K2SnTe3 (Cmce), -2.25% equibiaxial strain in (010)
functional: PET-OMAD-S (machine-learned potential)
atomic volume: 33.8 Å3/atom
measured: unstrained K2SnTe3 (Cmce): volume = 36.01 Å³/atom (170 K, diffraction)

Ga5Al3N8 (Cm), +1.5% uniaxial strain along [001]
functional: DFT (PBEsol)
atomic volume: 11.1 Å3/atom

Cs2LiCoF6 (R-3m), +2% equibiaxial strain in (0001)
functional: SevenNet-0 (machine-learned potential)
atomic volume: 16.7 Å3/atom

Cu3Au-type Ag3Au
functional: PET-OMat-S (machine-learned potential)
atomic volume: 17.8 Å3/atom

PbZnTe2 (P-4m2)
functional: DFT (PBEsol)
atomic volume: 35.8 Å3/atom

SrSi2 (P6/mmm)
functional: PET-OMAD-S (machine-learned potential)
atomic volume: 22.1 Å3/atom
measured: SrSi2 (P4132): volume = 23.26 Å³/atom (diffraction)

Ga2AlAsSb2 (P3m1)
functional: SevenNet-l3i5 (machine-learned potential)
atomic volume: 27.8 Å3/atom

HfV4S5Se5 (P3m1)
functional: PBE+D3(BJ)
atomic volume: 18.5 Å3/atom

Mg2Pb3S4Se (Imm2), +3% equibiaxial strain in (001)
functional: PET-MAD-S 1.6 (machine-learned potential)
atomic volume: 24.9 Å3/atom

LiAlO2 (P41212), +1% equibiaxial strain in (001)
functional: rigid-ion Morse (force field)
atomic volume: 10.1 Å3/atom
measured: unstrained LiAlO2 (P41212): volume = 10.52 Å³/atom (diffraction)

B1 NaF, +1% equibiaxial strain in (111)
functional: DFT (PBE)
atomic volume: 13.1 Å3/atom
measured: unstrained NaF (Fm-3m): volume = 12.44 Å³/atom (303 K, diffraction)

GdY2Zn4Sn4 (Immm)
functional: PBE+U
atomic volume: 23.0 Å3/atom

CoNi2Cu (Cmmm)
functional: DFT (PBE)
atomic volume: 11.1 Å3/atom

C3Si (P3m1)
functional: r2SCAN meta-GGA
atomic volume: 8.1 Å3/atom

BiSb3Te6 (R3m)
functional: PET-OMat-S+D3(BJ) (machine-learned potential)
atomic volume: 32.5 Å3/atom

MoSeTe (P-6m2)
functional: DFT-LDA
atomic volume: 21.9 Å3/atom